PBEsol gives SrCrO4 [I41/amd] a compression modulus of 66 GPa.
PBEsol gives GaAlO$_{3}$ [R3c] (+1.6% uniaxial strain along [0001]) a direction-averaged hole mass m$_{h}$ (harmonic mean) of 1.440 m0, a ΔE vs. the undeformed cell of 2.338 meV/atom and a uniaxial stress (tension positive) of 5.437 GPa.
PBE predicts that PbCdS2 [R3m] has a mass per unit volume of 5.174 g/cm³, a mean nearest-neighbour (NN) spacing of 2.645 Å, a lattice parameter a of 4.259 Å, a c-axis length of 23.52 Å and an average distance from the S site to the atoms in its nearest-neighbour shell of 2.676 Å.
HSEsol predicts that ThO2 [Fm-3m] (+5.4% shear strain between [001] and [110]) has a calculated E$_{g}$ (direct) of 6.131 eV. Experiment gives unstrained ThO2 (Fm-3m) a band gap of 5.5 eV (approximate).
LDA predicts that B2NSb [P-6m2] has a lowest optical-branch frequency at the BZ center (negative for an imaginary mode) of -329.0 1/cm.
PBE gives Fe2GaSb [P21] (-2.4% biaxial strain in the (001) plane) a N(E) within ~0.2 eV of E$_{F}$ of 0.902 states/eV per atom, a spin polarization around the Fermi energy of -55.93 %, a maximum atom-resolved spin moment of 1.786 μB, a ΔE vs. the undeformed cell of 11.00 meV/atom and an average in-plane stress (tensile positive) of -4.987 GPa.
PBE+U gives Na2BaV4O12 [P4/mmm] a lattice parameter a of 8.147 Å and a c-axis length of 5.665 Å.
HSE06@PBE gives In$_{2}$GaAlN$_{4}$ [P3m1] (+0.8% biaxial strain in the (0001) plane) a calculated E$_{g}$ (direct) of 1.527 eV.
GW (G₀W₀@PBE) predicts that wurtzite AlN [P63mc] (+0.75% uniaxial strain along [11-20]) has a calculated E$_{g}$ (direct) of 5.728 eV. In the lab, unstrained AlN (P63mc) shows a band gap of 6.28 eV.
rev-vdW-DF2 predicts that Ga2SeTe2 [R3m] has a calculated energy gap of 0.00 eV. In experiments on Ga2SeTe2 (defect zincblende, vacancies without long-range order, F-43m), the band gap is 1.27 eV (optical transmission and reflectance).
LDA predicts that In2GaAs3 [I-4m2] has a lowest optical-branch frequency at the BZ center (negative for an imaginary mode) of 49.46 1/cm.
PET-OMat-S (machine-learned potential) gives Ba2FeSnO6 [P4/mmm, #123] (-1.5% [001] uniaxial strain) a volume per atom of 13.9 Å³ per atom.
PBEsol gives CaMoO$_{3}$ [Cmcm] (-3% biaxial strain in the (001) plane) a lattice parameter a of 2.825 Å, a lattice parameter b of 9.932 Å, a c-axis length of 7.522 Å, a mass per unit volume of 5.791 g/cm³, a mean nearest-neighbour (NN) spacing of 2.062 Å and a shortest Ca–neighbor distance in the first coordination shell of 2.326 Å. Measurements on unstrained CaMoO3 (perovskite type, Pnma) find a density of 5.171 g/cm³ (X-ray cell volume).
r2SCAN+rVV10 gives Ti$_{2}$Pd [I4/mmm] (on the lattice of Hf2Pd) a N(E) within ~0.2 eV of E$_{F}$ of 0.804 states/eV per atom and a ⟨v$_{F}$⟩ of 3.481 10⁵ m/s.
r²SCAN gives RuCo3Si8 [Cmmm] (at 2.5 GPa) a N(E) within ~0.4 eV of E$_{F}$ of 0.378 states/eV per atom.
PW91 predicts that a 2D sheet of MgCaCl$_{4}$ has a conduction band minimum below the vacuum level of 2.77 eV.
MACE-MPA-0 (machine-learned potential) predicts that BiLuO$_{3}$ [P3m1] has an enthalpy of formation of -2.51 eV atom⁻¹.
MACE-MPA-0 (machine-learned potential) gives SnGe [F-43m] (+1.5% shear strain between [110] and [001]) a ΔE vs. the undeformed cell of 0.490 meV/atom and a shear component of the stress tensor of 0.365 GPa.
PBE predicts that Fe$_{2}$Co$_{3}$Pt$_{3}$ [P$\bar{4}$m2] has a volume per atom of 13.1 Å³ per atom.
r²SCAN gives PdCo [R$\bar{3}$m] (remark: not the ground state) a total magnetic moment per atom of 0.00 μB/atom. Experimentally, PdCo (alloy, Fm-3m) has a saturation moment per atom of 1.165 μB (magnetic induction).
PBE+U gives YFeTeO$_{6}$ [P$\bar{3}$1c] a maximum atom-resolved spin moment of 4.300 μB.
HSE06@PBE gives alpha-CsPbI3 [Pm-3m] (at 2 GPa) a calculated energy gap of 1.37 eV.
PET-MAD-S 1.6 (machine-learned potential) predicts that Nb$_{5}$P$_{6}$ [P6$_{3}$/mcm] (-0.75% biaxial strain in the (0001) plane) has a volume per atom of 16.6 Å³ per atom.
PBE gives MgMnZnN$_{3}$ [Cc] (+1.2% biaxial strain in the (100) plane) a volume per atom of 11.9 Å³ per atom.